Relaxed structures from a DFT study of Rh on Ge's site in GeO2 (P42/mnm)

They can include metastable forms and reference structures, such as a clean host or a free molecule. Learned potentials proposed many of the starting structures, and made any amorphous part.

A periodic cell (Ge77O156Rh, atomic moments summing to 1 μB), relaxed in r2SCAN with forces of up to 0.13 eV/Å left:
234
Lattice="0 13.235 2.8701 -13.235 0 2.8701 8.8233 4.4117 11.4803" pbc="T T T"
Rh 0 0 0.002
O -5.269 0.859 1.435
Ge -2.21 2.211 1.442
O -0.859 5.269 1.435
O -0.877 0.878 1.515
O -7.477 1.347 2.87
O -11.866 1.368 2.87
O -3.076 1.357 2.88
O 1.354 1.354 2.88
O -10.168 3.067 2.87
O -5.759 3.064 2.87
O -1.357 3.077 2.88
Ge -8.822 4.413 2.87
Ge -4.412 4.412 2.87
Ge -0.002 4.412 2.873
O -7.476 5.759 2.87
O -3.063 5.76 2.87
O 1.347 5.759 2.87
O -5.759 7.476 2.87
O -1.347 7.478 2.869
Ge -4.413 8.822 2.87
Ge 0.001 8.826 2.87
O -3.066 10.168 2.87
O -1.368 11.867 2.87
O -9.683 0.858 4.307
Ge -11.018 2.217 4.319
Ge -6.619 2.205 4.305
Ge -2.208 2.208 4.311
Ge 2.207 2.206 4.311
O -12.377 3.552 4.308
O -7.965 3.554 4.305
O -3.556 3.556 4.306
O 0.859 3.555 4.307
O -9.681 5.271 4.305
O -5.271 5.272 4.302
O -0.857 5.274 4.307
Ge -11.03 6.617 4.305
Ge -6.619 6.618 4.304
Ge -2.205 6.619 4.304
Ge 2.205 6.618 4.305
O -7.965 7.965 4.305
O -3.554 7.965 4.305
O 0.859 7.967 4.304
O -9.681 9.681 4.306
O -5.271 9.682 4.305
O -0.858 9.684 4.307
Ge -6.617 11.03 4.305
Ge -2.217 11.018 4.32
O -3.552 12.377 4.308
O 0.878 12.357 4.386
O -10.165 3.07 5.747
O -5.761 3.064 5.738
O -1.348 3.067 5.743
O 3.066 3.065 5.742
Ge -8.82 4.416 5.741
Ge -4.412 4.413 5.736
Ge 0.001 4.413 5.741
O -7.476 5.761 5.739
O -3.064 5.761 5.738
O 1.347 5.761 5.74
O -10.172 7.477 5.74
O -5.761 7.477 5.738
O -1.347 7.479 5.739
O 3.063 7.477 5.74
Ge -8.823 8.823 5.74
Ge -4.416 8.821 5.741
Ge 0.002 8.823 5.743
O -11.894 10.181 5.739
O -7.477 10.172 5.74
O -3.07 10.165 5.748
O 1.357 10.158 5.75
O -10.181 11.894 5.74
O -5.759 11.888 5.74
O -1.354 11.882 5.75
Ge -8.825 13.234 5.74
Ge -4.412 13.237 5.743
Ge 0.001 13.235 5.774
Ge -6.619 2.206 7.173
Ge -2.206 2.206 7.175
O -7.964 3.555 7.175
O -3.554 3.553 7.168
O 0.86 3.554 7.175
O 5.269 3.554 7.173
O -9.681 5.273 7.174
O -5.272 5.272 7.167
O -0.857 5.272 7.174
O 3.551 5.27 7.173
Ge -6.619 6.619 7.174
Ge -2.205 6.619 7.173
Ge 2.206 6.618 7.175
O -7.966 7.966 7.175
O -3.555 7.964 7.174
O 0.857 7.962 7.178
O -9.681 9.681 7.174
O -5.272 9.682 7.175
O -0.857 9.681 7.178
O 3.555 9.68 7.178
Ge -11.025 11.024 7.181
Ge -6.618 11.03 7.175
Ge -2.206 11.029 7.182
Ge 2.208 11.026 7.181
O -7.967 12.376 7.175
O -3.556 12.376 7.178
O 0.86 12.374 7.198
O -5.274 14.092 7.178
O -0.86 14.095 7.197
O -5.76 3.064 8.604
O -1.345 3.064 8.607
O 3.067 3.064 8.611
Ge -8.823 4.413 8.609
Ge -4.412 4.412 8.595
Ge 0.002 4.412 8.609
Ge 4.412 4.414 8.608
O -7.478 5.762 8.606
O -3.063 5.76 8.603
O 1.349 5.759 8.61
O 5.747 5.769 8.601
O -5.761 7.479 8.606
O -1.347 7.477 8.609
O 3.066 7.475 8.611
Ge -8.824 8.824 8.611
Ge -4.413 8.824 8.608
Ge 0.001 8.823 8.612
Ge 4.412 8.823 8.61
O -7.477 10.172 8.61
O -3.065 10.17 8.612
O 1.35 10.168 8.615
O -10.159 11.878 8.62
O -5.761 11.888 8.61
O -1.348 11.887 8.617
O 3.067 11.885 8.614
Ge -8.823 13.233 8.613
Ge -4.413 13.235 8.612
Ge 0 13.235 8.625
Ge 4.412 13.233 8.612
O -7.479 14.583 8.61
O -3.067 14.583 8.613
O 1.348 14.583 8.616
O -3.552 3.552 10.023
O 0.863 3.555 10.043
O -5.272 5.273 10.022
O -0.856 5.27 10.043
O 3.556 5.271 10.046
Ge -6.62 6.621 10.04
Ge -2.206 6.618 10.039
Ge 2.207 6.617 10.045
Ge 6.613 6.622 10.04
O -7.966 7.967 10.042
O -3.554 7.966 10.043
O 0.861 7.965 10.046
O 5.27 7.965 10.047
O -5.269 9.685 10.043
O -0.856 9.683 10.046
O 3.554 9.681 10.046
Ge -6.618 11.029 10.045
Ge -2.206 11.028 10.048
Ge 2.207 11.028 10.047
O -7.962 12.377 10.048
O -3.555 12.375 10.046
O 5.27 12.374 10.046
O -9.681 14.092 10.048
O -5.272 14.092 10.045
O 3.552 14.091 10.046
Ge 2.207 15.441 10.047
O 0.86 12.375 10.053
O -0.858 14.093 10.053
Ge -4.412 4.412 11.445
Ge 0.001 4.41 11.477
Ge 4.414 4.413 11.481
O -3.058 5.765 11.471
O 1.348 5.758 11.48
O 5.769 5.753 11.481
O -5.769 7.489 11.471
O -1.342 7.482 11.473
O 3.066 7.475 11.481
O 7.482 7.466 11.481
Ge -4.414 8.824 11.478
Ge 0.004 8.826 11.48
Ge 4.411 8.824 11.48
O -7.475 10.17 11.481
O -3.064 10.168 11.481
O 1.35 10.17 11.482
O 5.76 10.17 11.481
O -5.759 11.886 11.481
O -1.348 11.886 11.483
O 3.065 11.886 11.482
Ge -4.412 13.233 11.479
Ge 0.001 13.234 11.485
Ge 4.409 13.231 11.48
O -7.477 14.582 11.479
O -3.064 14.58 11.477
O 1.349 14.582 11.482
O 5.753 14.577 11.473
O -5.289 5.289 12.835
O -0.859 5.27 12.913
Ge -2.194 6.629 12.901
Ge 2.206 6.617 12.915
O -3.554 7.963 12.914
O 0.859 7.965 12.915
O 5.269 7.966 12.914
O -5.27 9.68 12.916
O -0.858 9.682 12.915
O 3.554 9.682 12.915
Ge -6.617 11.029 12.915
Ge -2.207 11.028 12.916
Ge 2.207 11.029 12.917
Ge 6.619 11.03 12.915
O -3.555 12.373 12.913
O 0.86 12.375 12.918
O 5.27 12.376 12.915
O -5.27 14.091 12.913
O -0.856 14.091 12.915
O 3.553 14.093 12.915
O 7.965 14.095 12.913
Ge -6.619 15.44 12.909
Ge -2.203 15.439 12.91
Ge 2.207 15.442 12.916
Ge 6.606 15.43 12.901
O 5.272 16.789 12.914
Ge -4.409 13.235 14.348
O -3.055 14.57 14.341
O -5.766 16.293 14.341
O -1.335 16.29 14.341
Ge -4.413 8.821 14.351
O -3.064 10.169 14.351
O -5.758 11.888 14.35
O -1.348 11.887 14.351
Ge 0 13.234 14.351
O 1.348 14.583 14.351
O 3.066 16.299 14.351
O -3.535 16.77 15.706
O -3.553 12.378 15.786
Ge -2.201 15.436 15.779
O 0.857 16.788 15.786

A periodic cell (Ge31O64Rh, charge +1, net moment 2 μB), relaxed in HSE06:
96
Lattice="0 8.8233 -5.7402 8.8233 0 -5.7402 -8.8233 0 -5.7402" pbc="T T T"
O 0.856 7.967 -15.744
O -1.352 7.473 -14.35
O 0.854 3.55 -12.916
O -0.854 5.263 -12.916
Ge -2.206 6.619 -12.91
Ge 2.21 6.614 -12.913
O -3.562 7.971 -12.916
O 0.857 7.967 -12.903
O 5.274 7.969 -12.916
O -1.345 3.047 -11.482
Ge 0.002 4.414 -11.482
O -3.062 5.763 -11.482
O 1.356 5.759 -11.482
O -5.779 7.48 -11.482
O -1.353 7.472 -11.482
O 3.065 7.468 -11.482
Ge 4.41 8.821 -11.482
Ge -2.206 6.619 -10.053
Ge 2.21 6.614 -10.05
O 0.857 7.966 -10.061
O -0.858 0.858 -10.003
Ge -2.234 2.234 -10.045
Ge 2.223 2.225 -10.025
O 0.854 3.549 -10.047
O -3.563 3.563 -10.048
O 5.262 3.561 -10.048
O -5.262 5.262 -10.048
O -0.854 5.263 -10.047
O 3.56 5.264 -10.048
Ge -6.591 6.591 -10.045
Ge 6.599 6.6 -10.025
O -3.562 7.971 -10.047
O 5.274 7.969 -10.047
Ge -0.001 0.001 -8.559
O -3.06 1.355 -8.611
O 1.351 1.352 -8.61
O -5.759 3.066 -8.622
O -1.355 3.061 -8.611
O 3.064 3.066 -8.601
Ge -4.412 4.413 -8.608
Ge 0 4.413 -8.612
Ge 4.411 4.413 -8.616
O -7.47 5.765 -8.611
O -3.065 5.76 -8.622
O 1.354 5.765 -8.612
O 5.758 5.76 -8.601
O -5.764 7.47 -8.611
O -1.352 7.473 -8.614
O 3.059 7.47 -8.612
O -5.275 0.856 -7.176
O -0.858 0.859 -7.163
O 3.561 0.855 -7.176
Ge -6.6 2.225 -7.198
Ge -2.211 2.211 -7.173
Ge 2.205 2.206 -7.17
Ge 6.589 2.234 -7.178
O -3.561 3.561 -7.175
O 0.853 3.562 -7.176
O 5.26 3.563 -7.175
O -5.264 5.264 -7.175
O -0.855 5.276 -7.176
O 3.562 5.262 -7.175
Ge -2.225 6.6 -7.198
Ge 2.233 6.591 -7.178
O 0.856 7.968 -7.22
Ge -4.411 0.004 -5.742
Ge -0.001 0.001 -5.742
O 5.777 1.345 -5.742
O -7.467 1.357 -5.742
O -3.066 1.357 -5.742
O 1.352 1.353 -5.742
O -5.77 3.055 -5.742
O -1.357 3.067 -5.742
O 3.061 3.063 -5.742
Ge -4.412 4.413 -5.742
Ge -0.004 4.411 -5.742
Ge 4.411 4.413 -5.742
O -3.054 5.771 -5.742
O 1.344 5.779 -5.742
O -1.357 7.468 -5.742
O -5.275 0.856 -4.307
O -0.858 0.859 -4.321
O 3.561 0.854 -4.307
Ge -2.211 2.211 -4.31
Ge 2.205 2.206 -4.313
O 0.853 3.562 -4.307
O -0.855 5.276 -4.307
Ge -4.412 0.001 -2.872
Ge -0.001 0.001 -2.924
Ge 4.411 0.001 -2.872
O -3.06 1.355 -2.872
O 1.351 1.353 -2.873
O -1.355 3.06 -2.872
Ge -0.001 4.413 -2.871
O -0.857 0.858 -1.48
Rh -0.001 0.002 -0.001

A periodic cell (Ge31O64Rh, net moment 1 μB), relaxed in HSE06 with forces of up to 0.12 eV/Å left:
96
Lattice="0 8.8233 -5.7402 8.8233 0 -5.7402 -8.8233 0 -5.7402" pbc="T T T"
O 0.872 7.951 -15.709
O -1.359 7.466 -14.342
O 0.851 3.552 -12.917
O -0.855 5.263 -12.915
Ge -2.207 6.617 -12.913
Ge 2.209 6.615 -12.913
O -3.563 7.969 -12.915
O 0.856 7.968 -12.902
O 5.272 7.972 -12.917
O -1.347 3.05 -11.482
Ge -0.002 4.408 -11.482
O -3.062 5.763 -11.482
O 1.355 5.758 -11.482
O -5.775 7.478 -11.482
O -1.355 7.47 -11.482
O 3.066 7.47 -11.482
Ge -2.208 6.617 -10.05
Ge 2.208 6.615 -10.05
O 0.856 7.968 -10.061
O -0.872 0.873 -9.971
Ge -2.21 2.211 -10.041
Ge 2.214 2.215 -10.033
O -3.559 3.559 -10.048
O 0.851 3.551 -10.047
O 5.262 3.561 -10.049
O -5.266 5.267 -10.048
O -0.855 5.263 -10.049
O 3.56 5.264 -10.049
Ge -6.615 6.615 -10.04
Ge 6.609 6.61 -10.033
O -3.563 7.97 -10.049
O 5.272 7.972 -10.047
Ge 0 0 -8.583
O -3.073 1.361 -8.603
O 1.358 1.36 -8.601
O 5.75 1.362 -8.621
O -5.759 3.067 -8.617
O -1.362 3.074 -8.603
O 3.064 3.066 -8.607
O 7.462 3.074 -8.621
Ge -4.412 4.413 -8.611
Ge 0 4.413 -8.612
Ge 4.411 4.413 -8.612
O -7.463 5.751 -8.602
O -3.066 5.759 -8.617
O 1.36 5.752 -8.62
O 5.758 5.759 -8.606
O -5.751 7.463 -8.602
O -1.359 7.466 -8.622
O 3.071 7.464 -8.62
O 0.87 7.953 -7.252
O -5.273 0.853 -7.177
O -0.857 0.857 -7.163
O 3.562 0.856 -7.175
Ge -6.609 2.216 -7.191
Ge -2.21 2.21 -7.173
Ge 2.206 2.208 -7.173
Ge 6.614 2.21 -7.183
O -3.561 3.561 -7.174
O 0.854 3.563 -7.175
O 5.265 3.558 -7.175
O -5.264 5.264 -7.174
O -0.852 5.274 -7.177
O 3.557 5.267 -7.175
Ge -2.215 6.61 -7.191
Ge 2.209 6.615 -7.182
Ge -4.417 0 -5.742
Ge -0.001 0.001 -5.742
Ge 4.415 0.002 -5.742
Rh 8.823 0.001 -5.74
O 5.774 1.347 -5.742
O -7.459 1.365 -5.742
O -3.067 1.356 -5.742
O 1.354 1.355 -5.742
O -5.766 3.059 -5.742
O -1.356 3.068 -5.742
O 3.061 3.063 -5.742
Ge -4.412 4.413 -5.742
Ge 0 4.417 -5.742
Ge 4.411 4.413 -5.742
O -3.059 5.766 -5.742
O 1.346 5.775 -5.741
O -1.365 7.46 -5.742
O -5.273 0.853 -4.307
O -0.857 0.858 -4.322
O 3.562 0.856 -4.309
Ge -2.21 2.21 -4.311
Ge 2.206 2.208 -4.31
O 0.854 3.563 -4.309
O -0.853 5.274 -4.307
Ge -4.412 0.001 -2.872
Ge -0.001 0.002 -2.901
Ge 4.411 0.001 -2.872
O 1.358 1.359 -2.881
Ge -0.001 4.413 -2.872
O -0.872 0.873 -1.514

A periodic cell (Ge31O64Rh, charge -1), relaxed in HSE06:
96
Lattice="0 8.8233 -5.7402 8.8233 0 -5.7402 -8.8233 0 -5.7402" pbc="T T T"
O 0.881 7.942 -15.684
O -1.365 7.461 -14.341
O 0.851 3.561 -12.92
O -0.858 5.263 -12.913
Ge -2.208 6.617 -12.918
Ge 2.208 6.615 -12.914
O -3.562 7.967 -12.913
O 0.855 7.968 -12.9
O 5.262 7.973 -12.92
O -1.348 3.053 -11.482
Ge -0.004 4.403 -11.482
O -3.062 5.763 -11.482
O 1.353 5.758 -11.482
O -5.773 7.477 -11.482
O -1.357 7.469 -11.482
O 3.065 7.471 -11.482
Ge -4.422 8.821 -11.482
O -0.858 5.264 -10.05
O -3.562 7.967 -10.05
O 0.855 7.968 -10.063
Ge -2.191 2.191 -10.037
Ge 2.21 2.211 -10.048
O -3.556 3.556 -10.049
O 0.85 3.561 -10.043
O 5.264 3.559 -10.046
O -5.269 5.27 -10.049
O 3.558 5.266 -10.046
Ge -6.634 6.634 -10.037
Ge -2.208 6.617 -10.046
Ge 2.208 6.616 -10.05
Ge 6.612 6.614 -10.048
O 5.262 7.973 -10.043
O -0.882 0.884 -9.943
Ge -0.001 0.001 -8.6
O -3.081 1.365 -8.597
O 1.364 1.364 -8.601
O 5.742 1.365 -8.626
O -5.759 3.067 -8.612
O -1.366 3.083 -8.597
O 3.065 3.067 -8.611
O 7.458 3.082 -8.626
Ge -4.412 4.413 -8.614
Ge 0 4.413 -8.612
Ge 4.411 4.413 -8.609
O -7.459 5.743 -8.597
O 1.365 5.743 -8.626
O -3.066 5.758 -8.612
O 5.757 5.758 -8.611
O -5.743 7.46 -8.597
O -1.365 7.461 -8.623
O 3.08 7.46 -8.626
O 0.88 7.942 -7.28
O -5.263 0.853 -7.18
O -0.856 0.857 -7.161
O 3.561 0.859 -7.173
Ge -6.613 2.212 -7.175
Ge -2.209 2.21 -7.174
Ge 2.207 2.209 -7.177
Ge 6.633 2.191 -7.186
O -3.56 3.559 -7.177
O 0.856 3.562 -7.173
O 5.268 3.555 -7.174
O -5.265 5.266 -7.178
O -0.851 5.265 -7.18
O 3.555 5.27 -7.174
Ge -2.211 6.614 -7.175
Ge 2.189 6.634 -7.186
Ge -0.001 0.001 -5.742
Ge 4.421 0.004 -5.742
O 5.772 1.348 -5.741
O -7.421 1.403 -5.742
O -3.066 1.355 -5.742
O 1.356 1.357 -5.742
O -5.746 3.08 -5.742
O -1.355 3.067 -5.742
O 3.061 3.063 -5.742
Ge -4.412 4.413 -5.742
Ge 0.003 4.422 -5.742
Ge 4.411 4.413 -5.742
O -3.079 5.745 -5.742
O 1.347 5.773 -5.742
O -1.403 7.423 -5.742
O -5.263 0.853 -4.303
O -0.856 0.857 -4.323
O 3.561 0.859 -4.31
Ge -2.209 2.21 -4.31
Ge 2.207 2.208 -4.306
O 0.857 3.562 -4.31
O -0.852 5.264 -4.303
Ge -4.412 0.001 -2.872
Ge -0.001 0.001 -2.884
Ge 4.411 0.001 -2.872
O 1.363 1.365 -2.882
Ge -0.001 4.413 -2.872
O -0.882 0.883 -1.539
Rh 0 0.001 0

A periodic cell (Ge31O64Rh, charge +1, net moment 2 μB), relaxed in DD-RSH-CAM with forces of up to 0.12 eV/Å left:
96
Lattice="0 8.8233 -5.7402 8.8233 0 -5.7402 -8.8233 0 -5.7402" pbc="T T T"
O 0.85 7.973 -15.749
O -1.355 7.47 -14.349
O 0.852 3.554 -12.916
O -0.85 5.26 -12.916
Ge -2.206 6.619 -12.91
Ge 2.21 6.614 -12.913
O -3.565 7.975 -12.916
O 0.854 7.97 -12.904
O 5.27 7.972 -12.917
O -1.351 3.046 -11.482
Ge 0.003 4.414 -11.482
O -3.059 5.766 -11.482
O 1.359 5.762 -11.482
O -5.78 7.474 -11.482
O -1.356 7.469 -11.482
O 3.061 7.465 -11.482
Ge 4.41 8.821 -11.482
Ge -2.206 6.619 -10.053
Ge 2.21 6.614 -10.05
O 0.854 7.97 -10.06
O -0.852 0.852 -10.008
Ge -2.236 2.236 -10.046
Ge 2.222 2.224 -10.024
O -3.567 3.567 -10.048
O 0.852 3.553 -10.047
O 5.259 3.565 -10.048
O -5.258 5.259 -10.048
O -0.85 5.26 -10.047
O 3.563 5.261 -10.049
Ge -6.589 6.589 -10.046
Ge 6.6 6.602 -10.024
O -3.565 7.975 -10.047
O 5.27 7.972 -10.047
Ge 0 0.001 -8.559
O -3.056 1.359 -8.612
O 1.354 1.355 -8.609
O 5.767 1.359 -8.611
O -5.763 3.062 -8.622
O -1.359 3.057 -8.612
O 3.061 3.062 -8.602
O 7.465 3.056 -8.611
Ge -4.412 4.413 -8.607
Ge 0 4.413 -8.612
Ge 4.411 4.413 -8.616
O -7.466 5.769 -8.612
O -3.062 5.763 -8.622
O 1.358 5.769 -8.611
O 5.762 5.763 -8.602
O -5.768 7.466 -8.612
O -1.355 7.47 -8.615
O 3.055 7.466 -8.611
O -5.271 0.853 -7.176
O -0.855 0.855 -7.164
O 3.564 0.851 -7.176
Ge -6.601 2.224 -7.199
Ge -2.211 2.212 -7.173
Ge 2.205 2.206 -7.17
Ge 6.587 2.236 -7.177
O -3.564 3.564 -7.175
O 0.849 3.566 -7.176
O 5.257 3.567 -7.176
O -5.26 5.261 -7.175
O -0.853 5.272 -7.177
O 3.565 5.259 -7.176
Ge -2.223 6.602 -7.199
Ge 2.235 6.589 -7.178
O 0.85 7.974 -7.215
Ge -4.411 0.005 -5.742
Ge -0.001 0.001 -5.742
Rh 8.822 0.002 -5.741
O -7.468 1.357 -5.742
O -3.062 1.36 -5.742
O 1.355 1.356 -5.742
O 5.778 1.351 -5.741
O -5.776 3.049 -5.741
O -1.36 3.063 -5.742
O 3.058 3.06 -5.742
Ge -4.412 4.413 -5.742
Ge -0.004 4.411 -5.742
Ge 4.411 4.413 -5.742
O -3.049 5.776 -5.742
O 1.349 5.78 -5.741
O -1.356 7.469 -5.742
O -5.271 0.854 -4.307
O -0.855 0.855 -4.32
O 3.564 0.851 -4.307
Ge -2.211 2.212 -4.311
Ge 2.205 2.206 -4.313
O 0.849 3.566 -4.307
O -0.853 5.272 -4.307
Ge -4.412 0.001 -2.871
Ge -0.001 0.001 -2.924
Ge 4.411 0.001 -2.872
O 1.354 1.355 -2.874
Ge -0.001 4.412 -2.872
O -0.851 0.852 -1.475

A periodic cell (Ge31O64Rh, net moment 1 μB), relaxed in DD-RSH-CAM with forces of up to 0.13 eV/Å left:
96
Lattice="0 8.8233 -5.7402 8.8233 0 -5.7402 -8.8233 0 -5.7402" pbc="T T T"
O 0.868 7.956 -15.708
O -1.363 7.462 -14.341
O 0.849 3.555 -12.917
O -0.852 5.259 -12.915
Ge -2.208 6.617 -12.913
Ge 2.209 6.615 -12.913
O -3.567 7.973 -12.915
O 0.852 7.971 -12.902
O 5.268 7.975 -12.917
O -1.35 3.046 -11.482
Ge -0.002 4.408 -11.482
O -3.059 5.766 -11.482
O 1.358 5.762 -11.482
O -5.779 7.475 -11.482
O -1.359 7.466 -11.482
O 3.062 7.466 -11.482
Ge -2.208 6.617 -10.05
Ge 2.208 6.615 -10.05
O 0.852 7.972 -10.061
O -0.868 0.869 -9.97
Ge -2.209 2.21 -10.04
Ge 2.213 2.214 -10.033
O -3.562 3.562 -10.048
O 0.849 3.555 -10.046
O 5.259 3.564 -10.049
O -5.263 5.264 -10.048
O -0.852 5.259 -10.049
O 3.563 5.261 -10.049
Ge -6.616 6.616 -10.04
Ge 6.609 6.611 -10.033
O -3.566 7.973 -10.049
O 5.268 7.975 -10.046
Ge 0 0.001 -8.582
O -3.068 1.364 -8.603
O 1.362 1.363 -8.601
O 5.755 1.364 -8.621
O -5.762 3.063 -8.617
O -1.364 3.069 -8.603
O 3.061 3.063 -8.607
O 7.459 3.069 -8.621
Ge -4.412 4.413 -8.611
Ge 0 4.413 -8.612
Ge 4.411 4.413 -8.612
O -7.461 5.756 -8.602
O -3.063 5.762 -8.617
O 1.363 5.757 -8.62
O 5.761 5.762 -8.607
O -5.756 7.461 -8.602
O -1.363 7.462 -8.623
O 3.067 7.461 -8.62
O 0.866 7.957 -7.253
O -5.269 0.851 -7.177
O -0.853 0.854 -7.163
O 3.565 0.853 -7.175
Ge -6.61 2.215 -7.191
Ge -2.21 2.21 -7.173
Ge 2.207 2.208 -7.173
Ge 6.615 2.209 -7.183
O -3.564 3.564 -7.174
O 0.851 3.567 -7.175
O 5.262 3.562 -7.175
O -5.26 5.261 -7.174
O -0.85 5.27 -7.177
O 3.56 5.264 -7.175
Ge -2.215 6.611 -7.191
Ge 2.208 6.616 -7.183
Ge -4.417 0 -5.742
Ge -0.001 0.001 -5.742
Ge 4.416 0.002 -5.742
Rh 8.823 0.001 -5.739
O -7.458 1.366 -5.742
O -3.063 1.359 -5.742
O 1.358 1.359 -5.742
O 5.777 1.35 -5.742
O -5.77 3.055 -5.741
O -1.359 3.064 -5.742
O 3.058 3.06 -5.742
Ge -4.412 4.413 -5.742
Ge 0 4.417 -5.742
Ge 4.411 4.413 -5.742
O -3.054 5.77 -5.742
O 1.349 5.779 -5.741
O -1.366 7.459 -5.742
O -5.269 0.851 -4.306
O -0.853 0.854 -4.322
O 3.565 0.853 -4.309
Ge -2.21 2.21 -4.311
Ge 2.207 2.208 -4.31
O 0.851 3.567 -4.309
O -0.85 5.27 -4.306
Ge -4.412 0.001 -2.872
Ge -0.001 0.002 -2.901
Ge 4.411 0.001 -2.872
O 1.362 1.363 -2.882
Ge -0.001 4.413 -2.872
O -0.868 0.869 -1.514

A periodic cell (Ge31O64Rh, charge -1), relaxed in DD-RSH-CAM:
96
Lattice="0 8.8233 -5.7402 8.8233 0 -5.7402 -8.8233 0 -5.7402" pbc="T T T"
O 0.879 7.944 -15.68
O -1.369 7.457 -14.341
O 0.848 3.565 -12.92
O -0.855 5.26 -12.913
Ge -2.208 6.616 -12.918
Ge 2.208 6.615 -12.914
O -3.566 7.969 -12.913
O 0.851 7.972 -12.9
O 5.258 7.976 -12.92
O -1.35 3.048 -11.482
Ge -0.005 4.403 -11.482
O -3.059 5.766 -11.482
O 1.357 5.762 -11.482
O -5.778 7.476 -11.482
O -1.361 7.465 -11.482
O 3.061 7.468 -11.482
Ge -4.422 8.821 -11.482
O -0.855 5.26 -10.05
O -3.566 7.97 -10.05
O 0.851 7.972 -10.063
Ge -2.189 2.189 -10.036
Ge 2.211 2.213 -10.049
O -3.559 3.559 -10.049
O 0.847 3.565 -10.044
O 5.261 3.562 -10.045
O -5.266 5.267 -10.049
O 3.561 5.263 -10.046
Ge -6.636 6.636 -10.036
Ge -2.209 6.617 -10.046
Ge 2.208 6.615 -10.05
Ge 6.611 6.612 -10.049
O 5.258 7.976 -10.044
O -0.88 0.882 -9.94
Ge -0.001 0.001 -8.599
O -3.077 1.367 -8.597
O 1.368 1.369 -8.601
O 5.747 1.367 -8.626
O -5.761 3.064 -8.612
O -1.368 3.078 -8.597
O 3.062 3.064 -8.611
O 7.456 3.078 -8.626
Ge -4.412 4.413 -8.614
Ge 0 4.413 -8.612
Ge 4.411 4.413 -8.609
O -7.457 5.748 -8.597
O 1.367 5.747 -8.627
O -3.063 5.761 -8.612
O 5.76 5.761 -8.611
O -5.748 7.458 -8.597
O -1.369 7.457 -8.622
O 3.076 7.458 -8.627
O 0.878 7.944 -7.284
O -5.26 0.85 -7.18
O -0.852 0.853 -7.16
O 3.565 0.856 -7.173
Ge -6.612 2.213 -7.175
Ge -2.21 2.21 -7.174
Ge 2.207 2.209 -7.177
Ge 6.635 2.189 -7.187
O -3.563 3.562 -7.178
O 0.854 3.566 -7.173
O 5.265 3.558 -7.174
O -5.262 5.263 -7.178
O -0.848 5.261 -7.18
O 3.557 5.267 -7.175
Ge -2.213 6.612 -7.175
Ge 2.187 6.636 -7.187
Ge -0.001 0.001 -5.742
Ge 4.42 0.005 -5.742
O 5.777 1.35 -5.741
O -7.416 1.408 -5.742
O -3.063 1.358 -5.742
O 1.359 1.361 -5.742
O -5.747 3.079 -5.742
O -1.358 3.063 -5.742
O 3.058 3.06 -5.742
Ge -4.412 4.413 -5.742
Ge 0.003 4.422 -5.742
Ge 4.411 4.413 -5.742
O -3.078 5.747 -5.742
O 1.349 5.778 -5.742
O -1.409 7.417 -5.742
O -5.26 0.85 -4.304
O -0.852 0.853 -4.324
O 3.564 0.856 -4.31
Ge -2.209 2.21 -4.31
Ge 2.207 2.209 -4.306
O 0.854 3.566 -4.31
O -0.849 5.261 -4.304
Ge -4.412 0.001 -2.872
Ge -0.001 0.001 -2.884
Ge 4.411 0.001 -2.871
O 1.368 1.369 -2.882
Ge -0.001 4.413 -2.872
O -0.88 0.881 -1.543
Rh 0 0.001 0
